First-principles data

[r²SCAN+U] CaLa2MnO6 (space group R-3): Pugh's ratio B/G = 2.54, longitudinal wave speed c_L = 5.94 km/s, S-wave velocity V_S = 3.02 km/s, average acoustic velocity = 3.38 km/s, Debye characteristic temperature = 428 K, minimal lattice thermal conductivity (k_min) = 1.2 W/(m·K)
[r2SCAN meta-GGA] Al2SiS (space group I-42d): Pugh's ratio B/G = 1.86, longitudinal wave speed c_L = 7.49 km/s, S-wave velocity V_S = 4.19 km/s, average acoustic velocity = 4.66 km/s, Debye characteristic temperature = 498 K, minimal lattice thermal conductivity (k_min) = 1.1 W/(m·K)
[r2SCAN meta-GGA] KCuZrS3 (space group Cmcm): Pugh's ratio B/G = 1.58, longitudinal wave speed c_L = 4.66 km/s, S-wave velocity V_S = 2.73 km/s, average acoustic velocity = 3.02 km/s, Debye characteristic temperature = 323 K, minimal lattice thermal conductivity (k_min) = 0.72 W/(m·K)
[r2SCAN meta-GGA] Ta2NbP (space group Cmcm) (remark: metallic, and in good metals electrons carry most of the heat): Pugh's ratio B/G = 2.23, longitudinal wave speed c_L = 5.35 km/s, S-wave velocity V_S = 2.83 km/s, average acoustic velocity = 3.17 km/s, Debye characteristic temperature = 371 K, minimal lattice thermal conductivity (k_min) = 0.95 W/(m·K)
[r2SCAN meta-GGA] Ir5Pt4 (space group I4/mmm) (remark: metallic, and in good metals electrons carry most of the heat): Pugh's ratio B/G = 2.32, longitudinal wave speed c_L = 4.82 km/s, S-wave velocity V_S = 2.52 km/s, average acoustic velocity = 2.82 km/s, Debye characteristic temperature = 343 K, minimal lattice thermal conductivity (k_min) = 0.91 W/(m·K)
[r2SCAN meta-GGA] Ti2Ni2Cu2InGa (space group P-4m2) (remark: metallic, and in good metals electrons carry most of the heat): Pugh's ratio B/G = 2.72, longitudinal wave speed c_L = 5.42 km/s, S-wave velocity V_S = 2.69 km/s, average acoustic velocity = 3.02 km/s, Debye characteristic temperature = 377 K, minimal lattice thermal conductivity (k_min) = 1.1 W/(m·K)
[r2SCAN meta-GGA] Mo6Co7 mu phase (remark: metallic, and in good metals electrons carry most of the heat): Pugh's ratio B/G = 2.84, longitudinal wave speed c_L = 5.94 km/s, S-wave velocity V_S = 2.91 km/s, average acoustic velocity = 3.26 km/s, Debye characteristic temperature = 415 K, minimal lattice thermal conductivity (k_min) = 1.2 W/(m·K)
[r2SCAN meta-GGA] SrLaSn6 (space group P4/mmm) (remark: metallic, and in good metals electrons carry most of the heat): Pugh's ratio B/G = 1.87, longitudinal wave speed c_L = 3.58 km/s, S-wave velocity V_S = 2.00 km/s, average acoustic velocity = 2.23 km/s, Debye characteristic temperature = 218 K, minimal lattice thermal conductivity (k_min) = 0.46 W/(m·K)
[r2SCAN meta-GGA] Hf3NbIn2 (space group Cmmm) (remark: metallic, and in good metals electrons carry most of the heat): Pugh's ratio B/G = 2.30, longitudinal wave speed c_L = 4.06 km/s, S-wave velocity V_S = 2.13 km/s, average acoustic velocity = 2.38 km/s, Debye characteristic temperature = 258 K, minimal lattice thermal conductivity (k_min) = 0.61 W/(m·K)
[r2SCAN meta-GGA] Sr8Y (space group I4/mmm) (remark: metallic, and in good metals electrons carry most of the heat): Pugh's ratio B/G = 2.16, longitudinal wave speed c_L = 2.82 km/s, S-wave velocity V_S = 1.51 km/s, average acoustic velocity = 1.69 km/s, Debye characteristic temperature = 134 K, minimal lattice thermal conductivity (k_min) = 0.23 W/(m·K)
[r²SCAN+rVV10] CaFe(NO)(CN)5·4H2O (space group P-1): Pugh's ratio B/G = 2.07, longitudinal wave speed c_L = 4.26 km/s, S-wave velocity V_S = 2.31 km/s, average acoustic velocity = 2.58 km/s, Debye characteristic temperature = 340 K, minimal lattice thermal conductivity (k_min) = 0.97 W/(m·K)
[r2SCAN meta-GGA] Zr6RuGa2 (space group P-62m) (remark: metallic, and in good metals electrons carry most of the heat): Pugh's ratio B/G = 2.19, longitudinal wave speed c_L = 5.07 km/s, S-wave velocity V_S = 2.70 km/s, average acoustic velocity = 3.02 km/s, Debye characteristic temperature = 330 K, minimal lattice thermal conductivity (k_min) = 0.78 W/(m·K)
[r2SCAN meta-GGA] Ti2Pt2AlSb (space group I-42d): Pugh's ratio B/G = 2.29, longitudinal wave speed c_L = 5.05 km/s, S-wave velocity V_S = 2.66 km/s, average acoustic velocity = 2.97 km/s, Debye characteristic temperature = 332 K, minimal lattice thermal conductivity (k_min) = 0.82 W/(m·K)
[r2SCAN meta-GGA] α-PbF2 (space group Pnma): Pugh's ratio B/G = 3.04, longitudinal wave speed c_L = 2.96 km/s, S-wave velocity V_S = 1.42 km/s, average acoustic velocity = 1.59 km/s, Debye characteristic temperature = 188 K, minimal lattice thermal conductivity (k_min) = 0.51 W/(m·K) [expt.: PbF2 (Fm-3m): mean speed of sound 1.94 km/s (Debye-model mean phonon velocity); PbF2 (fluorite, Fm-3m): longitudinal speed of sound 3.407 km/s (298 K, Hill average of single-crystal elastic constants, resonance), transverse speed of sound 1.72 km/s (polycrystal); PbF2 (β, Fm-3m): Debye temperature 218 K]
[r2SCAN meta-GGA] TiNb5Sb2 (space group P-4m2) (remark: metallic, and in good metals electrons carry most of the heat): Pugh's ratio B/G = 2.61, longitudinal wave speed c_L = 5.49 km/s, S-wave velocity V_S = 2.76 km/s, average acoustic velocity = 3.10 km/s, Debye characteristic temperature = 350 K, minimal lattice thermal conductivity (k_min) = 0.88 W/(m·K)
[r2SCAN meta-GGA] Ca3Ni4Al2 (space group C2/m) (remark: metallic, and in good metals electrons carry most of the heat): Pugh's ratio B/G = 2.37, longitudinal wave speed c_L = 5.17 km/s, S-wave velocity V_S = 2.68 km/s, average acoustic velocity = 3.00 km/s, Debye characteristic temperature = 336 K, minimal lattice thermal conductivity (k_min) = 0.83 W/(m·K)
[r2SCAN meta-GGA] Nb2Ni3Rh3 (space group Pmmm) (remark: metallic, and in good metals electrons carry most of the heat): Pugh's ratio B/G = 2.08, longitudinal wave speed c_L = 6.25 km/s, S-wave velocity V_S = 3.38 km/s, average acoustic velocity = 3.77 km/s, Debye characteristic temperature = 474 K, minimal lattice thermal conductivity (k_min) = 1.3 W/(m·K)
[r2SCAN meta-GGA] VCrCoPt (space group Pmmm) (remark: metallic, and in good metals electrons carry most of the heat): Pugh's ratio B/G = 1.68, longitudinal wave speed c_L = 4.79 km/s, S-wave velocity V_S = 2.76 km/s, average acoustic velocity = 3.06 km/s, Debye characteristic temperature = 384 K, minimal lattice thermal conductivity (k_min) = 1.0 W/(m·K)
[r²SCAN+U] Ba2MnTaO6 (space group Pnma): Pugh's ratio B/G = 1.66, longitudinal wave speed c_L = 5.85 km/s, S-wave velocity V_S = 3.38 km/s, average acoustic velocity = 3.75 km/s, Debye characteristic temperature = 470 K, minimal lattice thermal conductivity (k_min) = 1.2 W/(m·K)
[r2SCAN meta-GGA] Ti2Mn2Ir2GaAl (space group C222): Pugh's ratio B/G = 2.79, longitudinal wave speed c_L = 5.01 km/s, S-wave velocity V_S = 2.46 km/s, average acoustic velocity = 2.77 km/s, Debye characteristic temperature = 339 K, minimal lattice thermal conductivity (k_min) = 0.93 W/(m·K)
[r2SCAN meta-GGA] AgMg2WO6 (space group P2_1/c): Pugh's ratio B/G = 2.00, longitudinal wave speed c_L = 5.97 km/s, S-wave velocity V_S = 3.27 km/s, average acoustic velocity = 3.65 km/s, Debye characteristic temperature = 484 K, minimal lattice thermal conductivity (k_min) = 1.4 W/(m·K)
[r2SCAN meta-GGA] TaVMn2Ir2Al2 (space group P-4m2) (remark: metallic, and in good metals electrons carry most of the heat): Pugh's ratio B/G = 1.79, longitudinal wave speed c_L = 6.02 km/s, S-wave velocity V_S = 3.41 km/s, average acoustic velocity = 3.79 km/s, Debye characteristic temperature = 475 K, minimal lattice thermal conductivity (k_min) = 1.3 W/(m·K)
[r2SCAN meta-GGA] LaHfNi2Si2 (space group P-3m1) (remark: metallic, and in good metals electrons carry most of the heat): Pugh's ratio B/G = 1.77, longitudinal wave speed c_L = 5.32 km/s, S-wave velocity V_S = 3.02 km/s, average acoustic velocity = 3.36 km/s, Debye characteristic temperature = 384 K, minimal lattice thermal conductivity (k_min) = 0.93 W/(m·K)
[r2SCAN meta-GGA] YSc2Ni4Ge4 (space group Immm) (remark: metallic, and in good metals electrons carry most of the heat): Pugh's ratio B/G = 1.56, longitudinal wave speed c_L = 6.03 km/s, S-wave velocity V_S = 3.54 km/s, average acoustic velocity = 3.92 km/s, Debye characteristic temperature = 469 K, minimal lattice thermal conductivity (k_min) = 1.2 W/(m·K)